Calculated properties

We ran DFT-PBEsol on lithium fluoride in Fm-3m, No. 225 and found that its cell volume per atom is 8.0 Å3/atom. Experimentally, it has a volume of 8.17 Å³/atom (diffraction).
When scandium tantalate in P-4m2, No. 115 (pressurized to 3 GPa) is calculated with HSEsol, the theoretical minimum vertical band gap is 4.375 eV.